compound; space group; system; functional; remark; result; measured
Hf3 S5 Te5 Zr2; P3m1, no. 156; +1.5% biaxial strain parallel to (0001), zero out-of-plane strain; PBE+D3(BJ); -; "ΔE vs. the undeformed cell 4.054 meV/atom; direction-averaged in-plane stress σ_ip (positive for tension) 1.792 GPa"; -
defect chalcopyrite HgGa₂S₄; -; -; r²SCAN; -; "a 5.586 Å; lattice constant c 10.26 Å; ρ 4.858 g/cm3; average nearest-neighbor distance 2.327 Å"; a = 5.507, c = 10.23 Å (tetragonal), density = 5 g/cm³ (defect chalcopyrite)
hcp Ag; P6₃/mmc, no. 194; -; EAM (force field); -; "shear modulus (VRH average) 30.08 GPa; aggregate Young's modulus Y (VRH) 82.36 GPa; elastic constant C11 152.6 GPa; elastic constant C12 92.86 GPa; elastic constant C13 68.86 GPa; elastic constant C33 177.9 GPa"; Ag (fcc, Fm-3m): shear modulus = 30.3 GPa, Young's modulus = 75 GPa
CsAuSe (cesium gold selenide); Cmcm, no. 63; +2.25% biaxial strain parallel to (001), zero out-of-plane strain; MACE-MPA-0 (machine-learned potential); -; "ΔE vs. the undeformed cell 2.097 meV/atom; direction-averaged in-plane stress σ_ip (positive for tension) 0.359 GPa"; -
Al4 As1 P1 Sb2; Fmm2, no. 42; -; LDA; -; electron effective mass 0.20 mₑ; -
Ba₆AgIn intermetallic; P6̄m2, no. 187; P = 1.5 GPa; r2SCAN+SOC; -; D(E) averaged from about 0.2 eV below to about 0.2 eV above E_F 1.241 states/eV per atom; -
Gd₂ZnPtO₆ (gadolinium zinc platinum oxide); P2₁/c, no. 14; -; PBE+U; -; magnetic moment per atom 1.40 μ_B/atom; -
cubic SrSnO3; Pm-3m; -; CHGNet 0.3.0 (machine-learned potential); -; volume 13.9 Å^3/atom; SrSnO3 (Pnma): volume = 13.13 Å³/atom (diffraction)
Ga1 In1 P1 Sb1; Pmm2, no. 25; -; SevenNet-0 (machine-learned potential); -; frequency of the lowest Γ-point optical mode (negative values denote imaginary frequencies) 63.21 cm-1; -
K2 O1 Se1; P6₃mc, no. 186; -; SevenNet-l3i5 (machine-learned potential); doubtful: it relaxed to a cell whose proportions differ from the given one's by over 8%; E_form -0.96 eV/atom; -
S5 Se1 Sn6; P3̄m1, no. 164; -; MACE-MPA-0 (machine-learned potential); -; E_form -0.41 eV/atom; -
IrCo intermetallic; R3̄m, no. 166; uniaxial [0001] strain of +2.4%, laterally clamped; PBE; -; magnetic moment per atom 0.00 μ_B/atom; -